According to DFT-r2SCAN, Cu3Au-type Zn3Mn has a bulk modulus of 96 GPa.
According to the RPA on formation and cohesion (on r²SCAN's orbitals), Ir2Th (space group Fd-3m) has a formation energy by the RPA of -0.75 eV per atom. In experiments on it, the formation enthalpy is -234 kJ/mol, or -0.808 eV per atom (give or take 0.035, by high-temperature direct synthesis calorimetry).
At the DFT-r2SCAN level, the (11-20) surface of Rh2Ge3 (space group R-3c) shows a surface energy of 0.94 J/m2.
According to r²SCAN+DMFT at 600 K with a fixed double counting, paramagnetic, tetrataenite (NiFe) has a paramagnet's gap by DMFT of 0.0 eV, a largest instantaneous local moment along one axis by DMFT of 2.47 μB and a paramagnet's largest lasting local moment along one axis by DMFT of 2.00 μB.
According to DFT-r2SCAN, Co6Fe5Ge (space group Immm) has a shear modulus of 113 GPa and a Young's modulus of 285 GPa.
At the DFT-r2SCAN level, Th4NSe3 (space group Cmmm) shows a net magnetic moment of 0.00 μB/atom.
According to DFT-r2SCAN, NbCuO3F (space group P-1) has a bulk modulus of 94 GPa.
At the r²SCAN+U level, TaTiFeO6 (space group P42nm) shows a density of 6.44 g/cm³ and an energy above competing phases of 15 meV/atom.